{"compound": "ordered K0.75Na0.25CN", "space_group": "Pm", "method": "r2SCAN meta-GGA", "highest zone-centre vibration of the computed cell [cm⁻¹]": 2151}
{"compound": "TiMo5 intermetallic", "space_group": "P-1", "method": "PET-MAD-S 1.6 (machine-learned potential)", "volume [Å³/atom]": 15.7}
{"compound": "lithium oxide Li2O", "space_group": "P42/mnm", "system": "(110) in-plane biaxial strain of -1.2%", "method": "r2SCAN+D3(BJ)-ATM", "remark": "without LO-TO splitting", "top optical phonon [cm-1]": 747, "measured": "unstrained Li2O (antifluorite, Fm-3m): highest zone-centre phonon 520 cm⁻¹ (powder, Raman spectroscopy)"}
{"compound": "hafnium palladium germanide HfPdGe", "space_group": "F-43m", "method": "GGA-PBEsol", "bulk modulus [GPa]": 151}
{"compound": "K2CuIrH6", "space_group": "P-3m1", "system": "+0.5% biaxial strain in the (0001) plane", "method": "vdW-DF-cx", "remark": "without LO-TO splitting", "top optical phonon [cm-1]": 1933}
{"compound": "ordered MgSe0.5Te0.5", "space_group": "R-3m", "system": "+1% uniaxial deformation along [1-100], cell otherwise fixed", "method": "HSE06 hybrid DFT", "theoretical smallest direct gap [eV]": 2.041, "energy relative to the unstrained cell [meV/atom]": 0.735, "uniaxial stress, positive in tension [GPa]": 1.054}
{"compound": "Hf2C", "space_group": "Fd-3m", "method": "HSE06 hybrid DFT", "theoretical band gap [eV]": 0.00}
{"compound": "PtCuGa4 intermetallic", "space_group": "P4/mmm", "method": "r2SCAN meta-GGA", "resistivity times mean free path, ρλ (along c) [10⁻¹⁶ Ω m²]": 10.39}
{"compound": "gallium aluminum oxide GaAlO3", "space_group": "R3m", "system": "2 GPa", "method": "rev-vdW-DF2", "change in volume [%]": -4.572}
{"compound": "LiSrP", "space_group": "P63/mmc", "system": "on the lattice of LiSrAs", "method": "DD-RSH-CAM", "theoretical smallest direct gap [eV]": 2.179, "median energy of the optical transitions [eV]": 4.500}
{"compound": "PtAg8 intermetallic", "space_group": "I4/mmm", "method": "GGA-PBEsol", "lowest optical phonon at the zone centre (negative if imaginary) [cm⁻¹]": 95.45}
{"compound": "AlCl2I", "space_group": "C2/m", "method": "rVV10", "remark": "without LO-TO splitting", "top optical phonon [cm-1]": 520}
{"compound": "Sc2GeSe4", "space_group": "R-3m", "method": "PET-OMat-S+D3(BJ) (machine-learned potential)", "shear modulus (Hill average) [GPa]": 14.29, "Young's modulus (Hill average) [GPa]": 37.50, "elastic constant C11 [GPa]": 79.70, "elastic constant C12 [GPa]": 27.39, "elastic constant C13 [GPa]": 12.55, "elastic constant C33 [GPa]": 48.46}
{"compound": "Ta5Mo", "space_group": "P-3m1", "method": "r2SCAN meta-GGA", "volume [Å³/atom]": 17.6}
{"compound": "Sr2SnTe3Se", "space_group": "Ama2", "method": "GGA-PBEsol", "mean electron mass [m_e]": 0.36}
{"compound": "BaZrCu", "space_group": "P4/nmm", "method": "mBEEF", "energy of formation [eV/atom]": 0.10}